Simulation summary

hexagonal GaP, (0001) biaxial strain, ε = +0.75%
functional: GGA-PBEsol
remark: without LO-TO splitting
maximum zone-center phonon frequency (no LO-TO splitting): 364 cm^-1
measured: unstrained GaP (zinc blende, F-43m): highest zone-centre phonon 367 cm⁻¹ (Raman spectroscopy)

barium titanium tin oxide Ba2TiSnO6 [#123]
functional: GGA-PBE
elastic tensor component C33: 267.5 GPa
elastic tensor component C44: 101.6 GPa

Bi2TeSe [#156], -1.5% [1-100] uniaxial strain
functional: GW (G₀W₀@PBE)
remark: doubtful: the step to a band edge, which was taken from another method's bands, may not hold here
calculated band-gap energy: 0.36 eV

indium gallium aluminum nitride In2Ga3Al3N8 [#6], (100) biaxial strain, ε = -0.5%
functional: GGA-PBEsol
cell volume per atom: 11.9 Å³ per atom